Computed values

Q: What does LDA give for orthorhombic ordered Cu₂Si₀.₅Ge₀.₅ (#74) (remark: doubtful: it includes the strain energy of another functional's geometry)?
A: The formation energy is 0.04 eV per atom.

Task: estimate the HISS result for the (001) surface of Ni3Si4 (C2/m) (17.9 Å film).
Answer: work function 4.54 eV

Q: What does r2SCAN give for a (001)-oriented surface of tetragonal NbRh₈ intermetallic (#139) (5.7 Å film)?
A: The work function is 4.77 eV.

Task: estimate the HSE06 result for Ta on the Hf site (Ta(Hf)) in tetragonal BaHfN₂ (barium hafnium nitride) (#129) (1 in 8).
Answer: calculated gap between filled and empty levels 0.000 eV

Task: estimate the HSEsol result for the (110) surface of Ni5CuAl4 (P4/mmm) (6.1 Å film).
Answer: work function 4.89 eV

Q: What does PBEsol give for a (001) surface slab of Sr₃AgIn intermetallic (about 11 Å thick ({110} on the underlying tetragonal axes))?
A: The work function is 2.92 eV.

Q: What does LDA give for Si substituting for B in Li3ScB2O6 (P21/c) (1 in 8)?
A: The calculated widest gap near the Fermi level is 3.569 eV and the calculated gap between filled and empty levels is 0.561 eV.

Task: estimate the r2SCAN result for a neutral Cu vacancy defect (Vac(Cu)) in rhombohedral Ti₂CuAl₃ intermetallic (#166) (48-atom cell, from the pure elements).
Answer: formation energy 1.96 eV

Q: What does r2SCAN give for C on the S site (C(S)) (site 8 of 8) in trigonal ZnS (zinc sulfide) (#156) (1 in 24) (remark: doubtful: the moment doesn't fit the electron count, so bands are partly filled on this k-mesh)?
A: The net spin moment of the cell is 1.75 μB and the largest spin moment on one atom is 0.728 μB.

Task: estimate the AM05 result for monoclinic Ba₂YInAg₂S₂Se₄ (#12) (remark: doubtful: it includes the strain energy of another functional's geometry).
Answer: formation energy -1.24 eV per atom

Q: What does HSE06 give for tetragonal Y₂Sb (yttrium antimonide) (#139) (remark: doubtful: it includes the strain energy of another functional's geometry)?
A: The formation energy is -0.95 eV per atom.

Task: estimate the r2SCAN result for double perovskite Ba₂MoNiO₆ (remark: not the ground state).
Answer: lattice constant a 8.050 Å
When it is measured, a = 8.049 Å (diffraction).

Q: What does PBEsol give for orthorhombic Sc₇Ge₂Te₂(010) surface (#44) (13.7 Å film)?
A: The surface energy is 1.55 J/m².

Task: estimate the SevenNet-l3i5+D3(BJ) (machine-learned potential) result for a neutral O vacancy defect (Vac(O)) in zircon-type HfSiO₄ (36-atom cell, from the pure elements).
Answer: formation energy 5.64 eV

Q: What does vdW-DF3-opt2 give for Cd on the Ga site (Cd(Ga)) in rhombohedral Nb₂GaC (niobium gallium carbide) (#166) (1 in 7)?
A: The density of states within about 0.4 eV of the Fermi level is 0.445 states/eV per atom.

Task: estimate the r2SCAN result for P on the S site (P(S)) (site 1 of 3) in monoclinic Ba₂TeS₄ (#11) (1 in 16).
Answer: lattice constant a 7.223 Å, lattice constant b 6.708 Å, lattice constant c 9.093 Å, mean distance from the doped site to its nearest neighbour 2.414 Å and change in volume per atom 0.632 %

Q: What does HSE12s give for tetragonal Ti₂PdIn intermetallic (#123)?
A: The density of states within about 0.4 eV of the Fermi level is 0.878 states/eV per atom.

Q: What does PBEsol give for a neutral Pb vacancy (next to 1 S and 5 Se) in Pb8SSe6Te (Cmmm) (32-atom cell, from the pure elements)?
A: The formation energy is 2.29 eV.

Q: What does r²SCAN+SOC give for Ge on the Al site (Ge(Al)) in rhombohedral Mg₃Zn₈Al intermetallic (#160) (1 in 4) (remark: doubtful)?
A: The density of states within about 0.4 eV of the Fermi level is 0.247 states/eV per atom.

Task: estimate the PBEsol result for the (100) surface of Zr2Ge (I4/mmm) (5.8 Å film).
Answer: density of states within about 0.2 eV of the Fermi level 1.170 states/eV per atom

Q: What does MACE-MPA-0 (machine-learned potential) give for tetragonal Zr₂NbBi intermetallic (#123)?
A: The elastic constant C44 is 43.05 GPa, the Poisson's ratio (Hill average) is 0.298, the longitudinal speed of sound in a polycrystal is 3.844 km/s, the transverse speed of sound in a polycrystal is 2.061 km/s and the elastic Debye temperature is 243.7 K.

Q: What does PBEsol give for ZrTiPd6 (P63/mmc)?
A: The volume is 15.1 Å³ per atom.

Task: estimate the MACE-MPA-0 (machine-learned potential) result for orthorhombic Nb₄CoNi₅Al₂ intermetallic (#38) (remark: doubtful: the cell and its end members may not have kept one structure).
Answer: energy of mixing from Nb2Co3Al and Nb2Ni3Al in the P63/mmc structure -2.845 meV/atom

Task: estimate the r2SCAN result for a neutral Ga vacancy (site 2 of 5) in Y3TiGa12 (P4/mmm) (32-atom cell).
Answer: mean outward shift of the defect site's first shell of neighbours -0.111 Å and largest shift of a host atom 0.561 Å